With PET-OMat-S (machine-learned potential), we obtain for monoclinic Hf₄S₅Se₂Te in Cm a shear modulus (Hill average) of 25.62 GPa, a Young's modulus (Hill average) of 63.80 GPa, a Poisson's ratio (Hill average) of 0.245, a longitudinal speed of sound in a polycrystal of 3.449 km/s, a transverse speed of sound in a polycrystal of 2.004 km/s and an elastic Debye temperature of 225.9 K.

Calculations on monoclinic HfPtS₂Se₂ in P2/m with PBE+D3(BJ) yield a shear modulus (Hill average) of 21.86 GPa, a Young's modulus (Hill average) of 55.13 GPa and a hole mass (harmonic mean over directions) of 0.497 m_e.

Calculations on GaAlBAs3 in C2221 with MACE-MPA-0 (machine-learned potential) yield a shear modulus (Hill average) of 36.98 GPa, a Young's modulus (Hill average) of 95.22 GPa, a Poisson's ratio (Hill average) of 0.288, a Vickers hardness (empirical estimate) of 5.583 GPa, a longitudinal speed of sound in a polycrystal of 5.207 km/s and a transverse speed of sound in a polycrystal of 2.843 km/s.

Calculations on rhombohedral AlBiLuO₆Sc in R3 with DFT-PBE yield a shear modulus (Hill average) of 67.33 GPa, a Young's modulus (Hill average) of 175.3 GPa, an elastic constant C11 of 272.8 GPa, an elastic constant C12 of 134.0 GPa and an elastic constant C13 of 89.83 GPa.

Calculations on hexagonal CdIn₂O₆Sn in P6̄m2 with SevenNet-l3i5 (machine-learned potential) yield a shear modulus (Hill average) of 27.14 GPa, a Young's modulus (Hill average) of 75.34 GPa, an elastic constant C11 of 181.0 GPa, an elastic constant C12 of 150.1 GPa, an elastic constant C13 of 77.98 GPa and an elastic constant C33 of 113.1 GPa.

Calculations on Co2Ag2In3Al3 in Pm with PET-OMat-S (machine-learned potential) yield a shear modulus (Hill average) of 37.73 GPa and a Young's modulus (Hill average) of 98.55 GPa.

Calculations on orthorhombic Be₃CoO₄ in Amm2 with MACE-MPA-0 (machine-learned potential) (remark: not the ground state) yield a shear modulus (Hill average) of 62.49 GPa, a Young's modulus (Hill average) of 165.7 GPa, a Poisson's ratio (Hill average) of 0.326, a longitudinal speed of sound in a polycrystal of 8.114 km/s, a transverse speed of sound in a polycrystal of 4.128 km/s and an elastic Debye temperature of 675.1 K.

With PET-OMat-S (machine-learned potential), we obtain for CuAlW2O8 in C2/c a shear modulus (Hill average) of 75.13 GPa, a Young's modulus (Hill average) of 194.1 GPa, a Poisson's ratio (Hill average) of 0.291, a longitudinal speed of sound in a polycrystal of 5.861 km/s, a transverse speed of sound in a polycrystal of 3.179 km/s and an elastic Debye temperature of 476.1 K.

With DFT-PBEsol, we obtain for orthorhombic AlGaO₄Zn in Imma a shear modulus (Hill average) of 92.07 GPa, a Young's modulus (Hill average) of 238.5 GPa, a Poisson's ratio (Hill average) of 0.295, a longitudinal speed of sound in a polycrystal of 7.648 km/s and a transverse speed of sound in a polycrystal of 4.124 km/s.

With DFT-r2SCAN, we obtain for Mg3Sb2 in P-3m1 a shear modulus (Hill average) of 19.14 GPa, a Young's modulus (Hill average) of 50.43 GPa, an elastic constant C11 of 81.89 GPa, an elastic constant C12 of 39.91 GPa and an elastic constant C13 of 21.42 GPa. Experiment gives Mg3Sb2 (P-3m1) a shear modulus of 15.7 GPa (resonant ultrasound spectroscopy) and a Young's modulus of 41 GPa (approximate value).

Calculations on ZrVMoSi6 in P2 with MACE-MPA-0 (machine-learned potential) yield a shear modulus (Hill average) of 122.7 GPa, a Young's modulus (Hill average) of 300.2 GPa, a Poisson's ratio (Hill average) of 0.224, a longitudinal speed of sound in a polycrystal of 8.083 km/s, a transverse speed of sound in a polycrystal of 4.822 km/s and an elastic Debye temperature of 655.9 K.

With PET-OMat-S (machine-learned potential), we obtain for monoclinic Al₅PtTi₂ in P2 a shear modulus (Hill average) of 37.56 GPa, a Young's modulus (Hill average) of 102.0 GPa, a Poisson's ratio (Hill average) of 0.358, a longitudinal speed of sound in a polycrystal of 5.536 km/s, a transverse speed of sound in a polycrystal of 2.601 km/s and an elastic Debye temperature of 346.5 K.

Calculations on monoclinic Ge₄Ni₂PdRu in Pm with SevenNet-0 (machine-learned potential) yield a shear modulus (Hill average) of 24.67 GPa, a Young's modulus (Hill average) of 69.76 GPa, a Poisson's ratio (Hill average) of 0.414, a longitudinal speed of sound in a polycrystal of 4.418 km/s, a transverse speed of sound in a polycrystal of 1.695 km/s and an elastic Debye temperature of 232.7 K.

With PET-OMat-S (machine-learned potential), we obtain for Al2Ti in Fm-3m a shear modulus (Hill average) of 15.16 GPa, a Young's modulus (Hill average) of 42.58 GPa, an elastic constant C11 of 86.86 GPa, an elastic constant C12 of 68.37 GPa, an elastic constant C44 of 21.11 GPa and a Poisson's ratio (Hill average) of 0.405.

With DFT-PBEsol, we obtain for rhombohedral AlAs₂Ga in R3m (in the unit cell of GaAlP₂) a shear modulus (Hill average) of 34.19 GPa, a Young's modulus (Hill average) of 92.82 GPa, an elastic constant C11 of 165.6 GPa, an elastic constant C12 of 82.71 GPa, an elastic constant C13 of 70.43 GPa and an elastic constant C33 of 200.4 GPa.

With DFT-PBE, we obtain for orthorhombic AlInPSb in Pmm2 a shear modulus (Hill average) of 29.51 GPa, a Young's modulus (Hill average) of 75.07 GPa, a Poisson's ratio (Hill average) of 0.272, a Vickers hardness (empirical estimate) of 4.457 GPa and a longitudinal speed of sound in a polycrystal of 4.629 km/s.

Calculations on orthorhombic C₅Si₄Ta in Imm2 with PET-MAD-S 1.6 (machine-learned potential) yield a shear modulus (Hill average) of 126.3 GPa and a Young's modulus (Hill average) of 315.1 GPa.

Calculations on monoclinic NiPt₃Si₄ in Pm with PET-OMat-S (machine-learned potential) yield a shear modulus (Hill average) of 64.30 GPa and a Young's modulus (Hill average) of 171.3 GPa.

Calculations on tetragonal GaInP₂ in P4̄m2 (in the unit cell of InGaAs₂) with DFT (LDA) yield a shear modulus (Hill average) of 38.35 GPa, a Young's modulus (Hill average) of 89.57 GPa, an elastic constant C11 of 100.3 GPa, an elastic constant C12 of 7.36 GPa and an elastic constant C13 of 26.18 GPa.

Calculations on monoclinic Ir₃O₈W in C2/m with PET-MAD-S 1.6 (machine-learned potential) yield a shear modulus (Hill average) of 102.7 GPa and a Young's modulus (Hill average) of 268.7 GPa.

With SevenNet-0 (machine-learned potential), we obtain for vacancy-ordered double perovskite rubidium hexachlorozirconate in Fm3̄m a shear modulus (Hill average) of 3.18 GPa, a Young's modulus (Hill average) of 8.48 GPa, an elastic constant C11 of 11.49 GPa, an elastic constant C12 of 6.90 GPa, an elastic constant C44 of 3.96 GPa and a Poisson's ratio (Hill average) of 0.332.

Calculations on alpha-quartz SiO2 in P3221 with PET-OMat-S (machine-learned potential) (remark: doubtful: the cell is unstable against strain in DFT) yield a shear modulus (Hill average) of 43.70 GPa, a Young's modulus (Hill average) of 95.79 GPa, an elastic constant C11 of 90.38 GPa, an elastic constant C12 of 7.74 GPa, an elastic constant C13 of 15.87 GPa and an elastic constant C33 of 96.85 GPa. Experiment gives it a shear modulus of 45 GPa (quartz, isotropic polycrystalline average), a Young's modulus of 76 GPa (quartz, single crystal, whisker, along whisker axis), a C11 of 86.8 GPa (296 K, ultrasonic pulse-echo), a C12 of 6.9 GPa (quartz, single crystal, 293 K), a C13 of 11.7 GPa (quartz, single crystal) and a C33 of 106.1 GPa (quartz, single crystal).

With PET-OMat-S (machine-learned potential), we obtain for hexagonal GeSi in P6₃/mmc a shear modulus (Hill average) of 14.36 GPa, a Young's modulus (Hill average) of 39.83 GPa, an energy relative to the P3m1 structure of 365.7 meV/atom, a Poisson's ratio (Hill average) of 0.387, a longitudinal speed of sound in a polycrystal of 4.144 km/s and a transverse speed of sound in a polycrystal of 1.778 km/s.

With PET-MAD-S 1.6 (machine-learned potential), we obtain for rhombohedral BiNaSeTe in R3m a shear modulus (Hill average) of 18.56 GPa, a Young's modulus (Hill average) of 46.72 GPa, an elastic constant C11 of 64.65 GPa, an elastic constant C12 of 20.09 GPa, an elastic constant C13 of 19.97 GPa and an elastic constant C33 of 45.11 GPa.